First-principles data

HT-LCO, (0001)-plane biaxial strain: +1.5% by PBEsol -> unit-cell parameter a 2.857 angstrom, unit cell dimension c 13.66 angstrom, crystal density 5.047 g/cm3, avg. NN distance r$_{NN}$ 1.964 angstrom, shortest Co–neighbor distance in the first coordination shell 1.919 angstrom, longest Co bond length in the first coordination shell 1.919 angstrom; vs lab value: unstrained LiCoO2 (R-3m): a = 2.815, c = 14.05 Å; unstrained LiCoO2 (layered rhombohedral, R-3m): density 5.05 g/cm³
zinc-blende ZnS in F-43m, at 2.5 GPa by PBEsol -> unit-cell parameter a 5.306 angstrom, crystal density 4.331 g/cm3, avg. NN distance r$_{NN}$ 2.298 angstrom, shortest Zn–neighbor distance in the first coordination shell 2.298 angstrom, longest Zn bond length in the first coordination shell 2.298 angstrom, relative volume change -2.899 %; vs lab value: ZnS (zinc blende, F-43m) at ambient pressure: density 4.1 g/cm³ (average for mineral); ZnS (β, F-43m) at ambient pressure: a = 5.409 Å (300 K)
strontium nitride chloride in R-3m by PBEsol -> unit-cell parameter a 3.847 angstrom, unit cell dimension c 20.92 angstrom, crystal density 4.176 g/cm3, avg. NN distance r$_{NN}$ 2.716 angstrom; vs lab value: a = 3.889, c = 20.898 Å (powder diffraction)
CoCuAl2 in Fm-3m by PBEsol -> unit-cell parameter a 5.774 angstrom, crystal density 6.088 g/cm3, avg. NN distance r$_{NN}$ 2.500 angstrom
zircon (ZrSiO$_{4}$) by PBEsol (remark: doubtful) -> unit-cell parameter a 6.618 angstrom, Zr-site bond length averaged over the 8 nearest neighbours 2.197 angstrom; vs lab value: a = 6.604, c = 5.979 Å (zircon, 298 K, X-ray diffraction)
rhombohedral aluminium fluoride, at 10 gigapascals by PBEsol -> unit-cell parameter a 4.540 angstrom, unit cell dimension c 12.53 angstrom, crystal density 3.740 g/cm3, avg. NN distance r$_{NN}$ 1.797 angstrom, shortest Al–neighbor distance in the first coordination shell 1.797 angstrom, longest Al bond length in the first coordination shell 1.797 angstrom; vs lab value: AlF3 (R-3c) at ambient pressure: density 3.07 g/cm³ (288 to 298 K); AlF3 (hexagonal, R-3c) at ambient pressure: a = 4.92 Å
Ga2AlP2As in P3m1 by PBEsol -> unit-cell parameter a 3.900 angstrom, unit cell dimension c 9.560 angstrom, crystal density 4.000 g/cm3, avg. NN distance r$_{NN}$ 2.371 angstrom
Cu2O in Pn-3m, at 16 GPa by r2SCAN -> unit-cell parameter a 4.118 angstrom, crystal density 6.806 g/cm3, avg. NN distance r$_{NN}$ 1.783 angstrom, shortest O–neighbor distance in the first coordination shell 1.783 angstrom, longest O bond length in the first coordination shell 1.783 angstrom, relative volume change -9.491 %; vs lab value: Cu2O (Pn-3m) at ambient pressure: a = 4.25 Å; Cu2O (cubic, Pn-3m) at ambient pressure: density 6 g/cm³
Ge$_{2}$Si in I4$_{1}$/amd, (001)-plane biaxial strain: +2% by PBEsol -> unit-cell parameter a 4.041 angstrom, unit cell dimension c 16.49 angstrom, crystal density 4.275 g/cm3, avg. NN distance r$_{NN}$ 2.430 angstrom, shortest Ge–neighbor distance in the first coordination shell 2.430 angstrom, longest Ge bond length in the first coordination shell 2.471 angstrom
CaMg$_{2}$Sb$_{2}$ in P-3m1, at 3 gigapascals by PBEsol -> unit-cell parameter a 4.559 angstrom, unit cell dimension c 7.271 angstrom, crystal density 4.215 g/cm3, avg. NN distance r$_{NN}$ 2.867 angstrom, shortest Sb–neighbor distance in the first coordination shell 2.797 angstrom, longest Sb bond length in the first coordination shell 3.150 angstrom; vs lab value: CaMg2Sb2 (Al2CaSi2 type, P-3m1) at ambient pressure: density 3.95 g/cm³ (direct density measurement); CaMg2Sb2 (CaAl2Si2 type, trigonal, P-3m1) at ambient pressure: a = 4.66, c = 7.58 Å (literature diffraction)
rhombohedral LAO in R-3c by r2SCAN -> unit-cell parameter a 5.364 angstrom, unit cell dimension c 13.10 angstrom, crystal density 6.530 g/cm3, avg. NN distance r$_{NN}$ 2.025 angstrom, shortest Al–neighbor distance in the first coordination shell 1.901 angstrom, longest Al bond length in the first coordination shell 1.901 angstrom; vs lab value: a = 5.366, c = 13.109 Å (rhombohedral perovskite, single crystal, 300 K, hexagonal setting, single-crystal XRD), density 6.51 g/cm³ (rhombohedral perovskite)
rhombohedral KNbO3 in R3m, at 6 GPa by PBEsol -> unit-cell parameter a 5.588 angstrom, unit cell dimension c 6.852 angstrom, crystal density 4.839 g/cm3, avg. NN distance r$_{NN}$ 2.074 angstrom, shortest K–neighbor distance in the first coordination shell 2.734 angstrom, longest K bond length in the first coordination shell 2.859 angstrom; vs lab value: KNbO3 (perovskite type) at ambient pressure: density 4.62 g/cm³ (X-ray cell volume)
Sr in Fm-3m by r2SCAN -> unit-cell parameter a 6.101 angstrom, crystal density 2.563 g/cm3, avg. NN distance r$_{NN}$ 4.314 angstrom, average distance d$_{avg}$ from Sr to the 12 nearest atoms 4.314 angstrom; vs lab value: a = 6.085 Å (α, fcc), density 2.63 g/cm³ (fcc, 293 K)
Ti in P6/mmm by PBEsol -> unit-cell parameter a 4.515 angstrom, unit cell dimension c 2.799 angstrom, crystal density 4.826 g/cm3, avg. NN distance r$_{NN}$ 2.671 angstrom, shortest Ti–neighbor distance in the first coordination shell 2.607 angstrom, longest Ti bond length in the first coordination shell 2.959 angstrom; vs lab value: a = 4.625, c = 2.813 Å (ω, hP2, metastable, decompressed); Ti (P63/mmc): density 4.5 g/cm³ (298 K)
body-centered cubic sodium, body-centred cubic before optimization by PBEsol (remark: doubtful) -> unit-cell parameter a 4.140 angstrom, avg. NN distance r$_{NN}$ 3.586 angstrom, minimum Na–neighbor distance d$_{min}$ 3.586 angstrom; vs lab value: a = 4.25 Å
GaN$_{2}$Y in P-4m2 by PBEsol -> unit-cell parameter a 3.459 angstrom, unit cell dimension c 4.831 angstrom, crystal density 5.363 g/cm3, avg. NN distance r$_{NN}$ 2.065 angstrom
indium phosphide by PBEsol -> unit-cell parameter a 5.874 angstrom, crystal density 4.779 g/cm3, avg. NN distance r$_{NN}$ 2.543 angstrom, average distance d$_{avg}$ from In to the 4 nearest atoms 2.543 angstrom; vs lab value: a = 5.868 Å (zinc blende, single crystal, 300 K), density 4.79 g/cm³ (cubic)
AlInN$_{3}$Sc in P3m1 by PBEsol -> unit-cell parameter a 3.122 angstrom, unit cell dimension c 7.612 angstrom, crystal density 5.913 g/cm3, avg. NN distance r$_{NN}$ 2.171 angstrom
half-Heusler titanium cobalt antimonide in F-43m, at 4 gigapascals by PBEsol -> unit-cell parameter a 5.771 angstrom, crystal density 7.899 g/cm3, avg. NN distance r$_{NN}$ 2.499 angstrom, shortest Sb–neighbor distance in the first coordination shell 2.499 angstrom, longest Sb bond length in the first coordination shell 2.499 angstrom, relative volume change -2.385 %; vs lab value: TiCoSb (MgAgAs type (half-Heusler), F-43m) at ambient pressure: a = 5.872 Å
GaAlAs2 in P3m1, +3.6% uniaxial strain along [0001] by PBEsol -> unit-cell parameter a 3.986 angstrom, unit cell dimension c 6.837 angstrom, crystal density 4.351 g/cm3, avg. NN distance r$_{NN}$ 2.469 angstrom, shortest As–neighbor distance in the first coordination shell 2.465 angstrom, longest As bond length in the first coordination shell 2.528 angstrom
GeSi$_{2}$Sn in P-4m2, (001)-plane biaxial strain: -1.5% by r2SCAN -> unit-cell parameter a 4.020 angstrom, unit cell dimension c 5.866 angstrom, crystal density 4.335 g/cm3, avg. NN distance r$_{NN}$ 2.457 angstrom, shortest Si–neighbor distance in the first coordination shell 2.425 angstrom, longest Si bond length in the first coordination shell 2.555 angstrom
θ-tantalum nitride in P-6m2 by PBEsol -> unit-cell parameter a 2.924 angstrom, unit cell dimension c 2.871 angstrom, crystal density 15.23 g/cm3, avg. NN distance r$_{NN}$ 2.216 angstrom; vs lab value: a = 2.934, c = 2.883 Å (powder XRD refinement); TaN (ε, hexagonal, P-62m): density 14.3 g/cm³
L10 IrNb by PBEsol -> unit-cell parameter a 2.842 angstrom, unit cell dimension c 3.856 angstrom, crystal density 15.21 g/cm3, avg. NN distance r$_{NN}$ 2.785 angstrom; vs lab value: a = 2.848, c = 3.863 Å (diffraction), density 15.2 g/cm³ (L1_0)
wurtzite CdSe in P63mc, -3% biaxial strain in the (0001) plane by PBEsol -> unit-cell parameter a 4.178 angstrom, unit cell dimension c 7.226 angstrom, crystal density 5.819 g/cm3, avg. NN distance r$_{NN}$ 2.608 angstrom, shortest Cd–neighbor distance in the first coordination shell 2.608 angstrom, longest Cd bond length in the first coordination shell 2.622 angstrom; vs lab value: unstrained CdSe (P63mc): density 5.66 g/cm³; unstrained CdSe (wurtzite, P63mc): a = 4.298, c = 7.002 Å (298 K, X-ray diffraction)